crystal	space group	case	functional	remark	result	lab value
P-phase NaNbO3	Pbcm	-	SCAN	-	ΔHf -2.8 eV/atom	formation enthalpy = -1299 kJ/mol, or -2.692 eV/atom (orthorhombic perovskite, powder, 298 K, oxide melt solution calorimetry with thermochemical cycle)
L12 ScAl3	-	-	DFT-PBE	-	stiffness matrix element C33 180 GPa; stiffness matrix element C44 70.2 GPa; stiffness matrix element C66 70.2 GPa	-
NaInO2	R-3m, rhombohedral	using the r²SCAN-relaxed structure	r²SCAN0	-	theoretical minimum vertical gap between the valence and conduction bands 4.78 eV	band gap = 3.9 eV (rhombohedral delafossite, powder, diffuse reflectance spectroscopy)
ErBiW2O9	Pnma	-	r²SCAN0	4f levels left out	theoretical VBM–CBM gap 5.3 eV	-
CaSnSiO5	C2/c	-	RPBE	-	volume 13 Å^3/atom	volume = 12.13 Å³/atom (300 K, diffraction)
KPb2Cl5	P21/c, monoclinic	-	PBE+D3	it relaxed far from the starting structure; the highest of several in any direction	long-wavelength LO phonon frequency ωLO 224 cm^-1	-
rock-salt EuS	Fm-3m	-	vdW-DF2	-	ΔHf -2.3 eV/atom	formation enthalpy = -443.5 kJ/mol
Eu2W3O12	C2/c, monoclinic	-	HSEsol	of the electrons alone, at long wavelengths	index of refraction (n) 1.95; linear birefringence 0.0405	-
D022 TaAl3	-	-	DFT-PBE	-	cell length a 3.859 Å; unit cell dimension c 8.567 Å	a = 5.433 Å (D0_22 type, larger face-centred cell)
MnGeO3	Pbca	-	SCAN	-	cell length a 5.460 Å; b-axis lattice constant 19.292 Å; unit cell dimension c 9.237 Å	a = 5.437, b = 19.245, c = 9.228 Å (diffraction, on the paper's own axes)
CuAl2O4	Fd-3m, cubic	-	MACE-MPA-0 (a learned potential that was trained on PBE), at its own relaxed structure and not DFT's	-	volume 10 Å^3/atom	volume = 9.33 Å³/atom (diffraction)
ErFeO3	Pnma	-	DFT-PBE	-	static dielectric constant 53	-
chalcopyrite LiGaTe2	I-42d, tetragonal	-	RPBE	-	cell length a 6.509 Å; unit cell dimension c 12.147 Å	a = 6.338, c = 11.701 Å (chalcopyrite, 300 K, powder XRD)
perovskite KCoF3	Pm-3m	-	AM05	without LO-TO splitting	highest phonon wavenumber at q = 0 (without LO–TO splitting) 409 cm^-1	highest zone-centre phonon = 422.9 cm⁻¹ (infrared reflectivity fit)
geversite (PtSb2)	-	-	r²SCAN+D4	-	G_iso 72.3 GPa; aggregate Young's modulus 181 GPa; Poisson's ratio of a randomly oriented polycrystal 0.252; stiffness matrix element C11 252 GPa; stiffness matrix element C12 56.8 GPa; stiffness matrix element C13 56.8 GPa	C11 = 260 GPa (pyrite, single crystal, 298 K, ultrasonic pulse-echo), C12 = 68 GPa (pyrite, single crystal, 298 K, ultrasonic pulse-echo)
MnNi	P4/mmm	-	revPBE+D3	-	local spin moment on Mn 2.99 Bohr magnetons; local spin moment on Ni 0.00 Bohr magnetons	MnNi (L1_0, P4/mmm): ordered moment = 3.8 μB (for Mn)